## NaRuBi2O6 (space group R3), neutral Na interstitial, 30-atom cell
DFT-PBEsol results
near-Fermi-level density of states (DOS, window half-width ≈ 0.4 eV): 0.494 states/eV per atom

## In3AlN3P (space group P3m1)
optPBE-vdW results
near-Fermi-level density of states (DOS, window half-width ≈ 0.4 eV): 0.093 states/eV per atom

## Sc2Ti2CBi2(001) surface (space group I4/mmm), 7.4 Å film
DFT-PBEsol results
work function φ: 3.1 eV

## PbCdZn2Se4(100) surface (space group I-4), 15.3 Å film
vdW-DF2 results
EA: 4.2 eV

## Al2Zr2TeSe (space group P4mm)
BLYP results
remark: doubtful: it includes the strain energy of another functional's geometry
alloy formation enthalpy from the P4/nmm parent compounds AlZrTe and AlZrSe: 4.169 meV/atom

## ordered HfS1.6Se0.4 (space group P3m1), neutral selenium-on-sulfur antisite defect (site 8 of 8), 45-atom cell
DD-r²SCANH results
calculated largest energy gap near the Fermi level: 1.564 eV
calculated HOMO-LUMO gap: 1.564 eV
measured: undoped HfS1.6Se0.4 (alloy, P-3m1): band gap 1.73 eV (300 K, optical absorption edge)

## Zr2NbSi2 (space group P4/mbm), (100) surface, 10.3 Å film
DFT-PBEsol results
work function φ: 3.8 eV

## AuCuSnBi (space group P3m1)
DFT (r2SCAN) results
calculated Eg: 0.0 eV

## Sc4SbTeS3 (space group Cm)
DFT (r2SCAN) results
volume per atom: 23 Å3/atom

## Rb2TeBr4I2 (space group I4/m)
TASK results
electron band mass: 0.70 m_0

## ordered CoSi0.75Ge0.25 (space group Cm)
DFT (r2SCAN) results
formation enthalpy: -0.3 eV/atom

## Pt3Pd13 (space group Amm2), Zn substituting for Pd (site 2 of 7), 1 in 26
r²SCAN+SOC results
near-Fermi-level density of states (DOS, window half-width ≈ 0.4 eV): 1.419 states/eV per atom

## TiP-type molybdenum monocarbide, titanium dopant on a molybdenum site (site 1 of 2), 1 in 16
DFT (r2SCAN) results
near-Fermi-level density of states (DOS, window half-width ≈ 0.4 eV): 0.485 states/eV per atom

## Mg2CdS2Se (space group Cmc21)
MACE-MPA-0 (machine-learned potential) results
volume per atom: 26 Å3/atom

## In4SnTe5(100) surface (space group I4/mmm), 4.4 Å film
DFT (r2SCAN) results
surface energy: 0.2 J m-2

## TaRhP (space group Pnma)
DFT-PBEsol results
formation enthalpy: -0.9 eV/atom

## Mo2S2SeTe (space group Pm), free-standing 2D crystal, 1 layer
r²SCAN+D3(BJ) results
remark: doubtful
valence band maximum below the vacuum level: 5.3 eV

## Mo2VO6 (space group P42/mnm)
SevenNet-l3i5 (machine-learned potential) results
remark: doubtful: it relaxed to a cell whose proportions differ from the given one's by over 8%
lowest zone-centre optic mode frequency (negative when imaginary): -177.6 1/cm

## Ba3Hg10In (space group C2/m), Au substituting for Hg (10-fold site), 1 in 20
r²SCAN+SOC results
remark: doubtful: it includes the strain energy of another functional's geometry
ΔE_sub: -0.1 eV

## RhSbS3, tin dopant on a rhodium site in a sheet, 1 in 8
DFT (r2SCAN) results
lattice parameter along the a axis: 3.669 Å
lattice parameter b: 6.430 Å
z_max − z_min of the atomic positions: 6.394 Å
average distance from the dopant site to its 6 nearest neighbors: 2.711 Å
relative change in area per atom: 1.713 %

## HNiOCl (space group Cm), palladium dopant on a nickel site, 1 in 9
hybrid DFT (HSE06) results
calculated largest energy gap near the Fermi level: 3.089 eV
calculated HOMO-LUMO gap: 3.089 eV
net spin magnetization integrated over the cell: 14 Bohr magnetons
largest on-site spin moment: 1.712 Bohr magnetons

## Y4RhAl (space group F-43m), Ge substituting for Al, 1 in 4
MS0 results
remark: doubtful: it includes the strain energy of another functional's geometry
ΔE_sub: -0.4 eV

## rhombohedral beta-CuCNS, manganese dopant on a copper site, 1 in 8
PBEsol+DMFT results
max. long-lived d moment (PM state): 3.748 Bohr magnetons
instantaneous d-shell moment (maximum over sites): 3.806 Bohr magnetons

## Zr4GaPN2 (space group P-6m2), neutral phosphorus self-interstitial, 32-atom cell
DFT (r2SCAN) results
maximum host-atom displacement: 0.902 Å

## Ta2W2Mo3P7 (space group P3m1), iron dopant on a tungsten site (site 1 of 2), 1 in 8
hybrid DFT (HSE06) results
near-Fermi-level density of states (DOS, window half-width ≈ 0.4 eV): 0.265 states/eV per atom
spin polarisation near the Fermi level: -3.12 %
net spin magnetization integrated over the cell: 2.965 Bohr magnetons
largest on-site spin moment: 2.873 Bohr magnetons

## Rb2CdGe (space group Cmcm)
hybrid DFT (HSE06) results
calculated largest energy gap near the Fermi level: 0.546 eV
calculated HOMO-LUMO gap: 0.546 eV

## Zr5Ge4 (space group P63/mcm), niobium dopant on a zirconium site (8-fold site), 1 in 20
hybrid DFT (HSE06) results
near-Fermi-level density of states (DOS, window half-width ≈ 0.4 eV): 0.352 states/eV per atom

## YPdTl (space group P31m), indium dopant on a thallium site, 1 in 9
r²SCAN+D3(BJ)-ATM results
ΔE_sub: -0.5 eV

## HfTiAsP (space group P-6m2), sodium dopant on a hafnium site, 1 in 8
PET-MAD-S 1.6 (machine-learned potential) results
ΔE_sub: 2.2 eV

## Mg4SeO3 (space group Pm-3m)
ωB97X results
median optical transition energy: 15.16 eV

## MnPt4Pd3 (space group I4/mmm), neutral platinum-on-manganese antisite defect, 32-atom cell
hybrid DFT (HSE06) results
remark: doubtful
net spin magnetization integrated over the cell: 24.59 Bohr magnetons

## CaYPt4In2(11-20) surface (space group P-6m2), 4.5 Å film
DFT-PBEsol results
near-Fermi-level density of states (DOS, window half-width ≈ 0.2 eV): 0.516 states/eV per atom